Calculated properties

Task: estimate the DD-RSH-CAM result for K2O (Pnma).
Answer: theoretical E_g 5.46 eV

Q: What does evGW@r²SCAN give for ordered InP0.6As0.2Sb0.2 (No. 8) (+0.75% (001) biaxial strain)?
A: The theoretical E_g is 0.65 eV.

Task: estimate the LDA result for MgTl2SiSe4 (I-42m) (-1% biaxial strain in the (001) plane).
Answer: theoretical E_g 0.21 eV

Q: What does r²SCAN+SOC give for Ir6Zn3AlGa2 (No. 71)?
A: The theoretical E_g is 0.00 eV.

Q: What does HISS give for iridium (No. 166)?
A: The theoretical E_g is 0.00 eV.
Experimentally, Ir (Fm-3m) has a band gap of 0 eV (a metal, no gap).

Task: estimate the GGA-PBEsol result for Ca2ReNi2 (No. 12).
Answer: theoretical E_g 0.00 eV

Task: estimate the optB88-vdW result for PdNi (No. 166).
Answer: theoretical E_g 0.00 eV

Q: What does HSEsol give for Mg2Au2Ga (No. 12)?
A: The theoretical E_g is 0.00 eV.

Q: What does HSE06 give for PtRh (No. 123)?
A: The theoretical E_g is 0.00 eV.

Q: What does GGA-PBEsol give for ZrTi2CuIn2 (No. 139)?
A: The theoretical E_g is 0.00 eV.

Task: estimate the HSE06 result for Ta3Cu2 (No. 139).
Answer: theoretical E_g 0.00 eV

Q: What does HSE12s give for ordered Ba1.5Sr0.5ZnPSb (No. 6) (with the lattice vectors of Ba3SrZn2As2Sb2)?
A: The theoretical E_g is 1.07 eV.

Task: estimate the r²SCAN+rVV10 result for NaLi2Nb3O6 (No. 8).
Answer: theoretical E_g 1.86 eV

Task: estimate the HLE16 result for In2SiGeO7 (Imma).
Answer: theoretical E_g 2.36 eV

Q: What does HSE12s give for ordered ZrS1.5Te0.5 (No. 156)?
A: The theoretical E_g is 0.00 eV.

Task: estimate the LDA result for Zr2CuHg (P4/mmm).
Answer: theoretical E_g 0.00 eV

Task: estimate the HSE06 result for Mg3Ir2RuIn3 (No. 189).
Answer: theoretical E_g 0.00 eV

Task: estimate the GGA-PBEsol result for GeSi5 (No. 44) (uniaxial strain ε = +2% along [001]).
Answer: theoretical E_g 0.32 eV

Task: estimate the GLLB-SC result for GeZr2C3 (P3m1).
Answer: theoretical E_g 1.49 eV

Q: What does optPBE-vdW give for Zn4In3HgAl4 (No. 107)?
A: The theoretical E_g is 0.00 eV.

Task: estimate the DD-PBE0 result for K3Cu3P2 (No. 166) (under 1 GPa).
Answer: theoretical E_g 2.17 eV

Q: What does GGA-PBEsol give for MnPt8 (No. 139) (sheared by +4.5% between the [100] and [001] axes)?
A: The theoretical E_g is 0.00 eV.

Q: What does HSE06 give for CdZnGe2P4 (I-4)?
A: The theoretical E_g is 1.84 eV.

Q: What does HISS give for CuGa2AsS2 (No. 119)?
A: The theoretical E_g is 1.63 eV.